Simulation summary

With DFT-PBEsol, we obtain for CoPd₄Ni₂Cu (No. 99) (-1% biaxial strain in the (001) plane) a density of states within about 0.2 eV of the Fermi energy of 1.201 states/eV per atom, a spin polarisation near the Fermi level of -67.09 %, a largest single-site spin moment (m_max) of 1.966 Bohr magnetons, a ΔE vs. the undeformed cell of 1.735 meV/atom and a ⟨σ∥⟩ (tension positive) of -2.182 GPa.

Calculations on Nb₂Co₃Al (No. 123) with TM yield a formation energy per atom of -0.25 eV/atom.

Calculations on MgO (Fm-3m) with DFT (LDA) yield a volume per atom of 9.2 Å3/atom. Experimentally, it has a volume of 9.34 Å³/atom (296 K, diffraction).

With optPBE-vdW, we obtain for Cs2CaZn2S4 (C2/m) a theoretical direct band gap of 2.450 eV.

Calculations on CrPt3 (P63/mmc) (spins 90° spiral) with DFT-PBEsol yield a largest single-site spin moment (m_max) of 2.515 Bohr magnetons. When CrPt3 (Pm-3m) is measured, the ordered moment is 2.88 μB (for Cr, polarized neutron diffraction).

Calculations on TiNbPtSi₃ (No. 38) with DFT-r2SCAN yield a volume per atom of 15.7 Å3/atom.

With DFT-r2SCAN, we obtain for Ag2CuAsS4 (Aem2) a formation energy per atom of -0.11 eV/atom.

Calculations on Ni₂Cu₃ (No. 71) with DFT-HSE06 yield a net magnetization of 0.34 μ_B/atom.

With DFT-HSE06, we obtain for Mn5Fe2Ni7 (P4/mmm) (+1.2% biaxial strain in the (001) plane) a net magnetization of 2.39 μ_B/atom.

Calculations on V3SnO8 (P2) (+0.75% biaxial strain in the (100) plane) with DFT-r2SCAN yield a net magnetization of 0.25 μ_B/atom.

With DFT-PBEsol, we obtain for PuAl3 (Pm-3m) (+3% biaxial strain in the (001) plane) (remark: doubtful) a ΔE vs. the undeformed cell of 17.63 meV/atom.

With B1WC, we obtain for PbHgSe₂ (No. 122) a theoretical band-gap energy of 1.65 eV.

With r²SCAN+D3(BJ), we obtain for C14H8Se2 (Pbca) a volume per atom of 11.3 Å3/atom. When it is measured, the volume is 11.95 Å³/atom (293 K, diffraction).

With DFT-PBEsol, we obtain for Sc2In2GaN5 (R3m) (remark: doubtful) a harmonic average of the effective mass of holes over crystal directions of 0.445 mₑ.

Calculations on Ge₂MgS₂Te (No. 164) with MACE-MPA-0 (machine-learned potential) yield a bulk modulus B0 of 62 GPa.

Calculations on Ga₂Se₂Te (No. 109) (+1% biaxial strain in the (100) plane, other dimensions held) with MS-PBEl yield a ΔE vs. the undeformed cell of 1.031 meV/atom and a ⟨σ∥⟩ (tension positive) of 0.573 GPa.